First-principles data

As2BaCdSr(110) slab (space group Cmc21), slab thickness = 8.7 Å | r2SCAN+D4 | ionization energy: 2.91 eV
Ge3Mn10Si3 (space group P-62m), neutral interstitial N, 32-atom simulation cell | GGA-PBEsol | density of states within about 0.4 eV of the Fermi level: 0.856 states/eV per atom | spin polarisation near the Fermi level: 1.45 % | net spin moment of the cell: 43.42 μB | largest spin moment on one atom: 2.698 μB
FeGa3 (space group P42/mnm) | r2SCANh | calculated widest gap near the Fermi level: 1.095 eV | calculated gap between filled and empty levels: 1.095 eV
Au4In5Sn3 (space group I-42m) | r2SCAN meta-GGA | lattice constant a: 6.626 Å | lattice constant c: 13.25 Å | density: 9.808 g/cm³ | mean distance to the nearest neighbour: 2.864 Å | mean distance from Au to its 8 nearest neighbours: 2.869 Å
IrPtSc2 (space group Cmmm), neutral interstitial H, 32-atom simulation cell | HSE06 hybrid DFT | density of states within about 0.4 eV of the Fermi level: 0.353 states/eV per atom
tetragonal potassium niobium oxide, Se-for-O substitution (next to 2 Nb), substituted fraction x = 1/24 | HSE06 hybrid DFT | calculated widest gap near the Fermi level: 1.665 eV | calculated gap between filled and empty levels: 1.665 eV
Pt3Si (space group C2/m), Fe substituting for Pt (site 1 of 3), 16.7% Fe | HSE06 hybrid DFT (remark: doubtful: this method may have relaxed the cell to another structure than the given one) | density of states within about 0.4 eV of the Fermi level: 0.271 states/eV per atom | spin polarisation near the Fermi level: -0.07 % | net spin moment of the cell: 3.596 μB | largest spin moment on one atom: 3.426 μB
Ga4PdSr (space group Cmcm) | SOGGA11 | density of states within about 0.4 eV of the Fermi level: 0.387 states/eV per atom
BaIr8P4(110) slab (space group I4/m), slab thickness = 7.3 Å | HSEsol | density of states within about 0.2 eV of the Fermi level: 0.268 states/eV per atom
Pd2Pt3(110) slab (space group I4/mmm), slab thickness = 5.8 Å | HSEsol (remark: doubtful: it includes the strain energy of another functional's geometry) | surface energy: 2.11 J/m2
LaNRh2Si2(100) slab (space group I4/mmm), slab thickness = 6.0 Å | r2SCAN+SOC (remark: doubtful: it includes the strain energy of another functional's geometry) | surface energy: 1.92 J/m2
Al6Cr4Fe (space group Immm) | mBEEF (remark: not the ground state) | net moment: 1.21 μB/atom
Al2Cu4ScTi (space group P4/mmm), neutral Cu antisite on the Al site (8-fold site), 32-atom simulation cell, with respect to the elemental phases | PET-OMAD-S (machine-learned potential) | defect formation energy: 0.91 eV
CuNiP (space group F-43m), Zn-for-Ni substitution, substituted fraction x = 1/8 | HSE06 hybrid DFT | density of states within about 0.4 eV of the Fermi level: 0.424 states/eV per atom
NiF3 (space group R-3), (11-20) surface, 9.6 Å film | HISS (remark: doubtful: it includes the strain energy of another functional's geometry) | surface energy: 0.08 J/m2
Ca2N2Zn(100) slab (space group I4/mmm), slab thickness = 3.6 Å | DFT-LDA | calculated band gap: 0.60 eV; vs measured: Ca2N2Zn (I4/mmm): optical gap = 1.6 eV (roughly, an indirect gap, at 300 K, by diffuse reflectance, on a polycrystal)
CsCuK4O2Se (space group P4/mmm), F-for-O substitution, substituted fraction x = 1/8 | DD-r2SCANH | calculated widest gap near the Fermi level: 2.355 eV | net spin moment of the cell: 1 μB | largest spin moment on one atom: 0.182 μB
Cd4MgS3Se2 (space group P1), neutral Mg antisite on the Cd site (next to 3 S and 1 Se), 30-atom simulation cell | HISS | calculated widest gap near the Fermi level: 2.249 eV | calculated gap between filled and empty levels: 2.249 eV
Zr5Ti3N8 (space group Cmm2), neutral N vacancy (site 2 of 4), 32-atom cell, from the pure elements | r2SCAN+D3(BJ)-ATM | defect formation energy: 3.36 eV
As2CrSc(11-20) slab (space group R-3m), slab thickness = 7.5 Å | DFT-LDA (remark: doubtful: it includes the strain energy of another functional's geometry) | surface energy: 1.62 J/m2
NaLa2RuO6 (space group P21/c), Re substituting for Ru, 1 in 4 | r2SCAN meta-GGA (remark: not the ground state) | substitution energy: -1.83 eV
FeIr3Ag2Rh10 (space group Pmm2), far pair | BEEF-vdW (remark: doubtful: it includes the strain energy of another functional's geometry) | interaction energy of the pair (negative for attraction): 0.253 eV
molybdenum monophosphide (MoP) (space group P3m1), Pt-for-Mo substitution, substituted fraction x = 1/18 | optPBE-vdW | density of states within about 0.4 eV of the Fermi level: 0.423 states/eV per atom
S3SeSnTa (space group P3m1), P-for-S substitution (site 2 of 3), substituted fraction x = 1/12 | rVV10 | density of states within about 0.4 eV of the Fermi level: 0.409 states/eV per atom